BiSBr (Pnma): theory against experiment

### Density
| source | value | notes |
|---|---|---|
| measured | 6.83 g/cm³ | 298 K, X-ray |
| r2SCAN+rVV10 | 6.1 g/cm³ | calculated |
| PBE+D3 | 5.93 g/cm³ | calculated |
| HSE06+D3 | 6.87 g/cm³ | calculated |
| rev-vdW-DF2 | 5.93 g/cm³ | calculated |
| r2SCAN+D4 | 5.71 g/cm³ | calculated |
| r2SCAN meta-GGA | 6.16 g/cm³ | calculated |

### Formation energy
| source | value | notes |
|---|---|---|
| measured | -168.2 kJ/mol, or -0.5811 eV/atom | formation enthalpy, powder, 298 K, decomposition pressure measurements |
| measured | -168 kJ/mol, or -0.581 eV per atom | formation enthalpy, give or take 0.02, at 298 K, from decomposition pressures |
| DFT (PBE) | -0.554 eV/atom | calculated |
| rev-vdW-DF2 | -0.556 eV/atom | calculated |
| r2SCAN+rVV10 | -0.625 eV/atom | calculated |
| r2SCAN meta-GGA | -0.639 eV/atom | calculated |
| PBE+D3 | -0.55 eV/atom | calculated |
| HSE06+D3 | -0.619 eV/atom | calculated |
| r2SCAN+D4 | -0.642 eV/atom | calculated |

### Volume
| source | value | notes |
|---|---|---|
| measured | 26.00 Å³/atom | diffraction |
| r2SCAN+D4 | 29.5 Å³/atom | calculated |
| r2SCAN+rVV10 | 29.13 Å³/atom | calculated |
| HSE06+D3 | 25.84 Å³/atom | calculated |
| r2SCAN meta-GGA | 28.84 Å³/atom | calculated |
| PBE+D3 | 29.98 Å³/atom | calculated |
| rev-vdW-DF2 | 29.98 Å³/atom | calculated |